DFT results

- TiMo3 [Fm-3m]: GGA-PBE volume 15.7 Å³ per atom
- SnMgSiO5 [#38], under uniaxial strain of +1.6% in the [001] direction: r²SCAN volume 11.2 Å³ per atom
- θ-Al2Cu [I4/mcm], at 3 GPa: EAM (force field) volume 14.4 Å³ per atom; vs lab value: Al2Cu (I4/mcm) at ambient pressure: volume 14.96 Å³/atom (diffraction)
- AlGa2ScO6 [#123]: GGA-PBE theoretical band gap 0.00 eV
- SnPb2SeTe2 [#44], (010) plane strained biaxially by +0.8%: r²SCAN longest distance from Sn to its first shell of neighbours 3.228 Å, strain normal to the (010) plane -0.093 %
- ZnCa3O4 [#221]: GGA-PBE formation energy -2.49 eV per atom
- Pt2Mo-type Ni2V: MS2 density of states within about 0.2 eV of the Fermi level 0.836 states/eV per atom, mean Fermi velocity 3.534 10⁵ m/s
- Ni2FeMnP2 [#31], (001) plane strained biaxially by +2%: GGA-PBEsol density of states within about 0.4 eV of the Fermi level 0.692 states/eV per atom, spin polarisation near the Fermi level -49.80 %, largest spin moment on one atom 1.904 μB, energy relative to the unstrained cell 7.846 meV/atom, mean in-plane stress, positive in tension 5.974 GPa
- Nb2GeO6 [P-3m1]: SevenNet-0 (machine-learned potential) bulk modulus 162 GPa
- MnFeOS [R3m]: PBE+U magnetic moment 2.17 μB per atom
- NiFeB2 [#38], under uniaxial strain of -1.2% in the [010] direction: LDA longest distance from B to its first shell of neighbours 2.104 Å, mean transverse strain 0.404 %
- CdPbSSe [R3m]: AM05 theoretical band gap 0.62 eV
- InCu3 [#221]: GGA-PBEsol lowest optical phonon at the zone centre (negative if imaginary) 113.5 cm⁻¹
- Ga4PAs2Sb [#25]: PET-OMat-S (machine-learned potential) shear modulus (Hill average) 36.88 GPa, Young's modulus (Hill average) 91.11 GPa, Poisson's ratio (Hill average) 0.235, Vickers hardness (empirical estimate) 5.569 GPa, longitudinal speed of sound in a polycrystal 4.646 km/s, transverse speed of sound in a polycrystal 2.734 km/s
- GeSi7C8 [#160]: PBEsol+D3(BJ) theoretical smallest direct gap 2.692 eV
- TiHf2CN2 [#156]: PW91 (remark: doubtful: it includes the strain energy of another functional's geometry) formation energy -1.54 eV per atom
- PtNiSi2 [Pmc21], -3.6% uniaxial strain along [010], other dimensions held: GGA-PBEsol mean distance to the nearest neighbour 2.286 Å, shortest distance from Ni to its first shell of neighbours 2.249 Å, longest distance from Ni to its first shell of neighbours 2.748 Å
- Cu5Mn [#10], under uniaxial strain of +1.5% in the [001] direction: GGA-PBE density of states within about 0.2 eV of the Fermi level 0.457 states/eV per atom, spin polarisation near the Fermi level -32.44 %, largest spin moment on one atom 3.378 μB, energy relative to the unstrained cell 1.440 meV/atom, uniaxial stress, positive in tension 2.792 GPa
- PtHfSi [#216]: GGA-PBEsol static dielectric constant 19.1
- Hf2ZnMgO6 [#146]: r²SCAN elastic constant C33 239.3 GPa, elastic constant C44 53.21 GPa, Poisson's ratio (Hill average) 0.325, longitudinal speed of sound in a polycrystal 5.697 km/s, transverse speed of sound in a polycrystal 2.900 km/s, elastic Debye temperature 428.6 K
- In4SSe2Te3, ultrathin sheet, in the Sb4SSe2Te3 lattice: GGA-PBE (remark: doubtful) ionization energy 4.26 eV
- Cr2PI [#31], under uniaxial strain of +1% in the [001] direction: LDA magnetic moment 0.00 μB per atom
- Hf2SrBa3O8 [#38]: GGA-PBE (remark: doubtful: it includes the strain energy of another functional's geometry) formation energy -3.09 eV per atom
- MgAuGa [P-62m], +1% biaxial strain in the (11-20) plane: GGA-PBEsol density of states within about 0.2 eV of the Fermi level 0.283 states/eV per atom, energy relative to the unstrained cell 1.233 meV/atom, mean in-plane stress, positive in tension 1.287 GPa